Task: estimate the DFT (PBEsol) result for Pd4Cu3Sn2 [C2/m, No. 12].
Answer: mean atomic volume 14.7 Å3/atom

Q: What does SevenNet-0 (machine-learned potential) give for La3Rh2InGa2 [Amm2, No. 38]?
A: The mean atomic volume is 24.6 Å3/atom.

Task: estimate the HSE06+D3 result for H3SeBr [R3m, No. 160].
Answer: mean atomic volume 17.0 Å3/atom

Q: What does SevenNet-0 (machine-learned potential) give for Sc2PSe [R-3m]?
A: The mean atomic volume is 19.9 Å3/atom.

Q: What does N12 give for La2NiN2 [Fmmm]?
A: The mean atomic volume is 16.5 Å3/atom.

Task: estimate the DFT (PBEsol) result for Sr4BiBr5 [C2/m, No. 12].
Answer: mean atomic volume 37.7 Å3/atom

Task: estimate the SevenNet-l3i5 (machine-learned potential) result for CrRh5 [Cmmm, No. 65].
Answer: mean atomic volume 13.9 Å3/atom

Q: What does r²SCAN+D3(BJ) give for ZrS3 [P21/m]?
A: The mean atomic volume is 20.8 Å3/atom.

Experiment gives PtS2 (P-3m1) a volume of 18.26 Å³/atom (diffraction).
Q: What does GFN1-xTB (tight binding) give for 1T-platinum(IV) sulfide?
A: The mean atomic volume is 16.1 Å3/atom.

Task: estimate the SevenNet-0+D3(BJ) (machine-learned potential) result for ordered W0.2Mo0.8SSe [Cm, No. 8].
Answer: mean atomic volume 18.7 Å3/atom

In the lab, Nb2SnO6 (C2/c) shows a volume of 12.87 Å³/atom (diffraction).
Q: What does HSE06 hybrid DFT give for Nb2SnO6 [C2/m]?
A: The mean atomic volume is 14.5 Å3/atom.

Q: What does r2SCAN meta-GGA give for IrCo4Ni3 [P3m1]?
A: The mean atomic volume is 11.3 Å3/atom.

Task: estimate the r2SCAN meta-GGA result for TiMn2O6 [P-31m, No. 162] (remark: not the ground state).
Answer: mean atomic volume 9.5 Å3/atom

Q: What does r2SCAN meta-GGA give for B5P2AsBiSb [P1, No. 1]?
A: The mean atomic volume is 14.7 Å3/atom.

Task: estimate the r2SCAN meta-GGA result for SrPt2Zn4 [P42/mnm, No. 136].
Answer: mean atomic volume 17.7 Å3/atom

Q: What does PET-OMat-S (machine-learned potential) give for MoPd2Ge3 [Pmc21]?
A: The mean atomic volume is 16.2 Å3/atom.

Task: estimate the DFT (PBEsol) result for NbRhAu [I4mm].
Answer: mean atomic volume 16.0 Å3/atom

In the lab, MnCu2Al (Fm-3m) shows a volume of 13.17 Å³/atom (diffraction).
Q: What does MACE-MPA-0 (machine-learned potential) give for MnCu2Al Heusler alloy?
A: The mean atomic volume is 13.1 Å3/atom.

Task: estimate the DFT (PBEsol) result for Hf4TiVN4 [Cm, No. 8].
Answer: mean atomic volume 12.5 Å3/atom

Q: What does r²SCAN+rVV10 give for Nb2CuZn3 [P63/mmc, No. 194]?
A: The mean atomic volume is 14.3 Å3/atom.

Q: What does DFT (PBEsol) give for Cs2PtCl2Br2 [Pmm2, No. 25]?
A: The mean atomic volume is 38.1 Å3/atom.

Task: estimate the PET-OMAD-S (machine-learned potential) result for Sr2AlGeBi [P21/m, No. 11].
Answer: mean atomic volume 31.8 Å3/atom

Task: estimate the DFT (PBEsol) result for Pt5Cu7 [Cmmm].
Answer: mean atomic volume 13.1 Å3/atom

Q: What does r²SCAN+D3(BJ) give for Ti4AlSiN2 [P-6m2, No. 187]?
A: The mean atomic volume is 12.4 Å3/atom.

Q: What does HSE06 hybrid DFT give for SrPd2As4 [I4/mmm]?
A: The mean atomic volume is 23.0 Å3/atom.

Task: estimate the rev-vdW-DF2 result for KOsOCl4 [P-1, No. 2] (remark: doubtful: it relaxed to a cell whose proportions differ from the given one's by over 8%).
Answer: mean atomic volume 22.1 Å3/atom

Q: What does r2SCAN meta-GGA give for ULa2O6 [P-3m1, No. 164]?
A: The mean atomic volume is 14.5 Å3/atom.

Task: estimate the PET-MAD-S 1.6 (machine-learned potential) result for LaPdP [P63/mmc].
Answer: mean atomic volume 21.1 Å3/atom

Task: estimate the MACE-MPA-0 (machine-learned potential) result for ordered LaGa0.8Al0.2 [P4/mmm, No. 123].
Answer: mean atomic volume 26.8 Å3/atom

Task: estimate the GAM result for ordered W0.25Mo0.75P1.5Sb0.25As0.25 [Cm, No. 8].
Answer: mean atomic volume 14.9 Å3/atom

Q: What does MACE-MPA-0 (machine-learned potential) give for NiPd3Cu2Sn2 [Pmmm]?
A: The mean atomic volume is 15.3 Å3/atom.

Task: estimate the DFT (PBEsol) result for Ba4Zn2As2BiSb [Pm].
Answer: mean atomic volume 34.2 Å3/atom